Calculated properties

| formula | symmetry | case | functional | remark | result | experimental value |
|---|---|---|---|---|---|---|
| Pb<sub>2</sub>RuFeNb<sub>2</sub>Li<sub>2</sub> | P-4m2, no. 115 | periodic 2/2 multilayer | r²SCAN | - | orientationally averaged effective hole mass (harmonic average) 0.801 m_e | - |
| Mo<sub>3</sub>V<sub>3</sub>Si<sub>2</sub> | R32, no. 155 | periodic 1/1 multilayer | PBEsol | - | enthalpy of formation -0.54 eV atom⁻¹ | - |
| LaYAu2O4 | P-3m1 | 1 + 1 superlattice | MACE-MPA-0 (machine-learned potential) | - | V/N 18.3 Å³/atom | - |
| TlCuSe<sub>2</sub> | I-42d, no. 122 | - | LDA | doubtful: it includes the strain energy of another functional's geometry | enthalpy of formation -0.19 eV atom⁻¹ | formation enthalpy -97.2 kJ/mol (298 K, EMF) |
| ordered NbTiMo<sub>0.5</sub>W<sub>0.5</sub>Co | P4mm, no. 99 | periodic 1/1 multilayer | r²SCAN | - | N(E) within ~0.4 eV of E<sub>F</sub> 0.843 states/eV per atom | - |
| Sc4RuCo | I422 | - | HSE06 | - | calculated bandgap 0.00 eV | - |
| wurtzite-derived Zn2SbN3 | Cmc21 | - | PBE0 | - | calculated bandgap 2.24 eV | Zn2SbN3 (alloy, P63mc): band gap 1.55 eV (film, 4.25 K, near-band-edge photoluminescence) |
| Ta2Mo2CoIrRh2 | Pmmm | 1 + 1 superlattice | PBEsol | - | enthalpy of formation -0.30 eV atom⁻¹ | - |
| AgPSe | Pnma, no. 62 | - | LAK | doubtful: the average over energy may be far from the value at the Fermi level itself, and can even change the other way | N(E) within ~0.4 eV of E<sub>F</sub> 0.094 states/eV per atom | - |
| InSeH | Pm | - | MS0 | - | m<sub>e</sub>* 0.26 m_e | - |
| VTaTiZrN<sub>2</sub> | Pmm2, no. 25 | periodic 1/1 multilayer | PET-OMat-S (machine-learned potential) | - | enthalpy of formation -1.15 eV atom⁻¹ | - |
| NbGaBa<sub>2</sub>O<sub>6</sub> | Fm-3m, no. 225 | - | DD-RSH-CAM | - | calculated bandgap 5.92 eV | - |